At the r2SCAN+SOC level, GaAl3P3Sb (space group Amm2) shows an effective mass of electrons of 0.31 m₀.

According to r2SCAN, CuAu-ordered copper aluminum disulfide has a unit-cell parameter a of 3.709 angstrom, a c lattice constant of 5.325 angstrom, a ρ of 3.505 g/cm3, a mean distance to the closest neighbouring atom of 2.279 angstrom and a mean bond length at the Cu site for 4-fold coordination of 2.292 angstrom. As measured, CuAlS2 (I-42d) has a density of 3.45 g/cm³.

According to HSE12s, MgCdCuInSe₄ (space group Cm, monoclinic) has a mean atomic volume of 26.3 Å³ per atom.

According to HSE06, cesium lead iodide (space group R3̄c, rhombohedral) has a mean atomic volume of 50.1 Å³ per atom. In experiments on CsPbI3 (Pnma), the volume is 47.46 Å³/atom (295 K, diffraction).

At the MEAM (force field) level, aluminum nitride (space group P4₂/mnm, tetragonal) (remark: doubtful: it relaxed to a cell whose proportions differ from the given one's by over 8%) shows a mean atomic volume of 10.8 Å³ per atom. In the lab, AlN (P63mc) shows a volume of 10.43 Å³/atom (diffraction).

At the r2SCAN level, Cu2GeSSe2 (space group Cmc21) shows a longest center-to-vertex distance in the Se coordination polyhedron of 2.432 angstrom.

At the rSCAN level, KInH₂ (space group Cmcm, orthorhombic) shows an effective mass of electrons of 0.13 m₀.

At the r2SCAN level, Y₃ZnCu₂ (space group P4/mmm, tetragonal) shows a heat of formation of -0.29 eV/atom.

According to PBEsol, double perovskite Ba₂ErSbO₆ has a unit-cell parameter a of 8.379 angstrom, a ρ of 7.447 g/cm3 and a mean distance to the closest neighbouring atom of 2.209 angstrom. Experimentally, Ba2ErSbO6 (Fm-3m) has a = 8.396 Å (experimental value quoted from Saines).

At the PBEsol level, Al₃Ni₂ (space group Cmmm, orthorhombic) shows a ρ of 4.915 g/cm3, a mean distance to the closest neighbouring atom of 2.461 angstrom, a unit-cell parameter a of 4.058 angstrom, a unit-cell edge length b of 11.94 angstrom, a c lattice constant of 2.766 angstrom and an avg. 1NN shell distance (Al site) of 2.777 angstrom. Measurements on Al3Ni2 (hexagonal, P-3m1) find a density of 4.76 g/cm³.

At the PET-OMAD-S (machine-learned potential) level, B2 ScRu shows a compression modulus of 141 GPa.

At the PBEsol level, Mg4CoNiO6 (space group C2/m) shows a polycrystalline P-wave velocity of 8.159 km s⁻¹, an isotropic aggregate VS of 4.665 km s⁻¹ and a Debye temperature derived from elastic moduli of 735.7 K.

At the PET-OMat-S+D3(BJ) (machine-learned potential) level, HfZr₄S₃Se₇ (space group P3m1, trigonal) shows a Voigt–Reuss–Hill shear modulus of 27.84 GPa, a polycrystalline Young's modulus (Hill) of 68.22 GPa, an elastic stiffness coefficient c11 of 119.8 GPa, an elastic stiffness coefficient c12 of 28.46 GPa, an elastic stiffness coefficient c13 of 14.26 GPa and an elastic stiffness coefficient c33 of 52.55 GPa.

At the SCAN+rVV10 level, Mg5SSeTe3 (space group R3m) shows an effective mass of electrons of 0.24 m₀.

At the SevenNet-0 (machine-learned potential) level, VNbMoP₃ (space group R3, rhombohedral) ((0001) plane strained biaxially by +1.6%) shows a mean atomic volume of 15.0 Å³ per atom.

At the r2SCAN+D3(BJ) level, Cs2Sn2Br5Cl (space group Pmc21) (remark: doubtful: it includes the strain energy of another functional's geometry) shows an energy of mixing ΔE_mix (reference states: CsSnBr₃ and CsSnCl₃, both in space group Pnma) of 6.453 meV/atom.

According to HSE06, CaRu2As2 (space group I4/mmm) has a density of states N(E) averaged over approximately EF ± 0.2 eV of 0.217 states/eV per atom.

According to PET-MAD-S 1.6 (machine-learned potential), MoPtAl2 (space group P4/mmm) (remark: doubtful: it relaxed to a cell whose proportions differ from the given one's by over 8%) has a Voigt–Reuss–Hill shear modulus of 74.32 GPa, a polycrystalline Young's modulus (Hill) of 196.2 GPa, an elastic stiffness coefficient c11 of 254.3 GPa, an elastic stiffness coefficient c12 of 182.9 GPa, an elastic stiffness coefficient c13 of 140.6 GPa and an elastic stiffness coefficient c33 of 216.7 GPa.

At the PBEsol level, TaWMo₂P₄ (space group Fmm2, orthorhombic) shows a heat of formation of -0.76 eV/atom.

According to PBEsol, Cd₃Hg₃S₂Se₄ (space group P3̄m1, trigonal) has a lowest zone-center optical phonon frequency (negative if imaginary) of -53.24 cm⁻¹.

According to PBEsol, LiAgGa2S4 (space group I-42m) (+2.4% biaxial strain in the (001) plane) has a lowest zone-center optical phonon frequency (negative if imaginary) of 60.55 cm⁻¹.

At the PET-OMAD-S (machine-learned potential) level, Na₂BaSrP₂ (space group P4̄m2, tetragonal) shows a heat of formation of -0.76 eV/atom.

According to r2SCAN, ordered Sr₀.₅Ca₀.₅O (space group I4₁/amd, tetragonal) (ε_[110] = +3%, uniaxial) has a total energy per atom referenced to zero strain of 6.718 meV/atom and a uniaxial stress (tension positive) of 4.577 GPa.

According to r2SCAN, Mg₃GeS₄ (space group I4̄2m, tetragonal) has a heat of formation of -1.19 eV/atom.